According to optB88-vdW, rock-salt NbC [Fm-3m] (+2.25% uniaxial strain along [111]) has a calculated band gap of 0.00 eV. Measurements on unstrained NbC (NaCl type, Fm-3m) find a band gap of 0 eV (a metal, no gap). At the OFR2 level, delafossite RhPdO2 (-3% axial strain in the [11-20] direction) shows a calculated band gap of 0.00 eV. Measurements on unstrained RhPdO2 (R-3m) find a band gap of 0 eV (metallic, no gap). According to optB86b-vdW, Pt2Rh3Al5 [P4/mmm, No. 123] has a calculated band gap of 0.00 eV. At the PBEsol+DMFT level, Ca2Co4B4ON [Cmmm, No. 65] (-1.2% axial strain in the [100] direction) shows a calculated band gap of 0.00 eV. At the SCAN0 level, SnSi7 [Amm2, No. 38] shows a calculated band gap of 1.50 eV. At the vdW-DF-C09 level, MgHgO2 [R-3m] (-1.2% uniaxial strain along [0001]) shows a calculated band gap of 1.84 eV. According to PBE0+SOC, CsGeO6I [P312] has a calculated band gap of 5.44 eV. According to DFT (LDA), BeCdZn2Se4 [Cm, No. 8] has a calculated band gap of 1.16 eV. According to B1WC, SrSeO4 [I41/a, No. 88] (-2.25% biaxial strain in (001), no Poisson relaxation) has a calculated band gap of 5.67 eV. According to GW (G0W0 from HSE06), Cs2Pb2BrCl5 [Cm, No. 8] has a calculated band gap of 5.23 eV. At the hybrid DFT (HSE06) level, BeCu2SnSe4 [I-42m, No. 121] (fixed BeCu2SnS4 cell) shows a calculated band gap of 0.96 eV. According to hybrid DFT (HSE06), IrAl2 [Fm-3m, No. 225] has a calculated band gap of 0.00 eV. At the hybrid DFT (HSE06) level, AgCuMn2O4 [P-6m2, No. 187] (remark: not the ground state) shows a calculated band gap of 0.00 eV. According to hybrid DFT (HSE06), 4H-ZnS has a calculated band gap of 3.44 eV. Measurements on it find a band gap of 3.85 eV (4H). According to hybrid DFT (HSE06), Sr2Sc2O5 [P4/mmm] has a calculated band gap of 3.49 eV. According to PBEsol+DMFT, Ni2As [P4/nmm, No. 129] has a calculated band gap of 0.00 eV. At the hybrid DFT (HSE06) level, ZrGeO4 [C2/m] (on the lattice of TiGeO4) shows a calculated band gap of 5.34 eV. At the PBEsol+DMFT level, Sr2RuGa [R3m, No. 160] (+0.75% equibiaxial strain in (0001)) shows a calculated band gap of 0.00 eV. According to hybrid DFT (HSE06), Ti2CrMo3 [R-3m] has a calculated band gap of 0.00 eV. According to DFT (r2SCAN), BaCaAg2As2 [P-3m1, No. 164] (+2% biaxial strain in (11-20), no Poisson relaxation) (remark: doubtful: the gap is so narrow that the bands may be crossed or inverted) has a calculated band gap of 0.07 eV. At the PBEsol+U level, BaZrV2O8 [P-3m1, No. 164] shows a calculated band gap of 3.11 eV. At the hybrid DFT (HSE06) level, HfSnO4 [I-4m2, No. 119] (+0.8% equibiaxial strain in (110)) shows a calculated band gap of 4.86 eV. According to DFT (PBEsol), Mg3Zn2 [Immm] (remark: doubtful: it relaxed to a cell whose proportions differ from the given one's by over 8%) has a calculated band gap of 0.00 eV. According to rev-vdW-DF2, BaCuGaGe2 [I-4m2, No. 119] has a calculated band gap of 0.00 eV. At the rVV10 level, AlPbTe3 [P-31m, No. 162] shows a calculated band gap of 0.00 eV. According to r2SCAN+D4, MgCd3Hg2Te6 [P3m1, No. 156] (+1.2% axial strain in the [1-100] direction) has a calculated band gap of 0.43 eV. According to GW (G0W0 from HSE06), KMg4Sb3 [P4/mmm, No. 123] (P = 2 GPa) has a calculated band gap of 1.20 eV. According to hybrid DFT (HSE06), TiIr2In [P4/mmm, No. 123] (fixed ScIr2In cell) has a calculated band gap of 0.00 eV. At the hybrid DFT (HSE06) level, Sc2Se [P-3m1, No. 164] shows a calculated band gap of 0.00 eV. At the r2SCAN+D4 level, Ba4AsSbBr2 [P2/m] shows a calculated band gap of 1.20 eV. According to DFT (LDA), Cs4SSe [R-3m] has a calculated band gap of 1.72 eV. At the hybrid DFT (HSE06) level, Si2S3O [C2, No. 5] shows a calculated band gap of 4.52 eV.